DFT results

Calculations on Cr3N2 (R-3m) with SevenNet-0 (machine-learned potential) (remark: without LO-TO splitting) yield a highest phonon wavenumber at q = 0 (without LO–TO splitting) of 710 cm^-1.
Calculations on MgGe2O5 (Cmcm) with SevenNet-l3i5 (machine-learned potential) (remark: without LO-TO splitting) yield a highest phonon wavenumber at q = 0 (without LO–TO splitting) of 811 cm^-1.
Calculations on Au3VSe4 (P-43m) (+1.5% biaxial strain in the (110) plane, other dimensions held) with DFT-PBEsol (remark: without LO-TO splitting) yield a highest phonon wavenumber at q = 0 (without LO–TO splitting) of 283 cm^-1.
With MACE-MPA-0 (machine-learned potential), we obtain for Zr4Si2CN (P-3m1) (-2.25% biaxial strain in the (0001) plane, other dimensions held) (remark: without LO-TO splitting) a highest phonon wavenumber at q = 0 (without LO–TO splitting) of 479 cm^-1.
With DFT-r2SCAN, we obtain for Mn3ZnC (Pm-3m) (-1.2% biaxial strain in the (110) plane) (remark: without LO-TO splitting) a highest phonon wavenumber at q = 0 (without LO–TO splitting) of 696 cm^-1.
With DFT-r2SCAN, we obtain for KIrS2 (R3m) (-1.5% uniaxial strain along [0001]) (remark: without LO-TO splitting) a highest phonon wavenumber at q = 0 (without LO–TO splitting) of 349 cm^-1.
Calculations on La2YO3 (P-3m1) (-2.4% biaxial strain in the (0001) plane) with DFT-r2SCAN (remark: without LO-TO splitting) yield a highest phonon wavenumber at q = 0 (without LO–TO splitting) of 403 cm^-1.
Calculations on NiGe (P63/mmc) with BEEF-vdW (remark: without LO-TO splitting) yield a highest phonon wavenumber at q = 0 (without LO–TO splitting) of 293 cm^-1.
Calculations on MgGa2SiN4 (I-42m) (at 6 GPa) with DFT-r2SCAN (remark: without LO-TO splitting) yield a highest phonon wavenumber at q = 0 (without LO–TO splitting) of 835 cm^-1.
With rev-vdW-DF2, we obtain for wurtzite InSb (+1.8% shear strain between [1-100] and [0001]) (remark: without LO-TO splitting) a highest phonon wavenumber at q = 0 (without LO–TO splitting) of 168 cm^-1. When unstrained InSb (F-43m) is measured, the highest zone-centre phonon is 184.8 cm⁻¹.
Calculations on thortveitite (Sc2Si2O7) (C2/m) (+3% biaxial strain in the (100) plane) with r2SCAN+D3(BJ)-ATM (remark: without LO-TO splitting) yield a highest phonon wavenumber at q = 0 (without LO–TO splitting) of 1157 cm^-1.
With rVV10, we obtain for BrCl (Cmcm) (-0.5% biaxial strain in the (100) plane) (remark: doubtful: it relaxed to a cell whose proportions differ from the given one's by over 8%; without LO-TO splitting) a highest phonon wavenumber at q = 0 (without LO–TO splitting) of 261 cm^-1.